Computed values

formula; case; method; calculated smallest direct gap [eV]; observed
post-perovskite MgGeO3; ε_biax = +1% in the (010) plane; DD-RSH-CAM; 6.260; unstrained MgGeO3 (Pbca): optical gap 5.68 eV (polycrystal, 295 K, diffuse reflectance)